| compound | symmetry | case | method | remark | result | measured |
|---|---|---|---|---|---|---|
| Ba3SrCu4O8 | Cm | +3% equibiaxial strain in (010) | DFT (PBEsol) | - | volume 16.4 Å³/atom | - |
| C6H4Br2O2S | Pc | (001) in-plane biaxial strain of +2%, no out-of-plane cell relaxation | rVV10 | doubtful | hole mass (harmonic mean over directions) 4.306 m_e | - |
| NdGaO3 | Pnma | +3% equibiaxial strain in (001) | DFT (PBEsol) | - | net magnetic moment 0.60 μB/atom | - |
| CuAl2-type AgIn2 | - | - | MACE-MPA-0 (machine-learned potential) | - | formation energy -0.04 eV/atom | - |
| RbKOsO2F4 | Cm | - | hybrid DFT (HSE06) | - | computed smallest direct gap 3.227 eV | - |
| Rb2CuNiCl6 | P-3m1 | +1% equibiaxial strain in (0001) | hybrid DFT (HSE06) | - | net magnetic moment 0.30 μB/atom | - |
| Sc2InGaN4 | Ima2 | - | PET-OMat-S (machine-learned potential) | - | energy relative to the Amm2 order -12.74 meV/atom | - |
| C6H7NSe3 | P21/m | - | rVV10 | - | formation energy 0.07 eV/atom | - |
| WNi7 | P-6m2 | - | DFT (r2SCAN) | - | density of states within about 0.2 eV of the Fermi level 0.910 states/eV per atom | - |
| PtTi | Pnma | - | EAM (force field) | doubtful: it relaxed to a cell whose proportions differ from the given one's by over 8% | energy relative to the P213 structure -108.4 meV/atom | - |
| Sc2Ni2Zn | Immm | -1.5% equibiaxial strain in (010) | DFT (PBEsol) | - | volume 15.1 Å³/atom | - |
| KNaMnH6 | F-43m | - | DFT (LDA) | - | largest spin moment on one atom 2.979 μB | - |
| Ta3Ru4Cu | Pmmm | - | DFT (r2SCAN) | - | volume 15.1 Å³/atom | - |
| hexagonal SrNiO3 | P63/mmc | +0.8% equibiaxial strain in (11-20) | DFT (r2SCAN) | - | computed band gap 1.66 eV | - |
| Bi2O2Se | I4/mmm | +1.5% shear strain between [001] and [100] | LDA (VWN) | doubtful | hole mass (harmonic mean over directions) 0.466 m_e | unstrained Bi2O2Se (I4/mmm): hole mass 2.41 m_e (single crystal, longitudinal, ARPES) |
| InAlS2Se | Cmc21 | +1.5% equibiaxial strain in (010) | LMBJ | - | mean electron effective mass 0.41 m_e | - |
| Pb2YNbO6 | C2/m | - | LMBJ | - | hole mass (harmonic mean over directions) 0.869 m_e | - |
| HgZn3S3Se | P3m1 | - | PET-OMAD-S (machine-learned potential) | - | volume 21.3 Å³/atom | - |
| B2 TiCo | - | - | hybrid DFT (HSE06) | doubtful | density of states within about 0.2 eV of the Fermi level 0.310 states/eV per atom; spin polarisation near the Fermi level 61.54 %; largest spin moment on one atom 1.701 μB | - |
| Nb3Ru4Ge4 | Immm | - | N12 | - | computed band gap 0.00 eV | - |
| Ba2SrZr2PbO9 | P-3m1 | - | hybrid DFT (HSE06) | - | formation energy -2.88 eV/atom | - |
| RuIr2Si2 | P-3m1 | - | TM | - | density of states within about 0.2 eV of the Fermi level 0.540 states/eV per atom | - |
| Zr2PdMn3Al2 | P3m1 | moments aligned ferromagnetically | DFT (LDA) | doubtful: it includes the strain energy of another functional's geometry | formation energy -0.05 eV/atom | - |
| NpSi | P21/m | - | hybrid DFT (HSE06) | - | computed band gap 0.00 eV | - |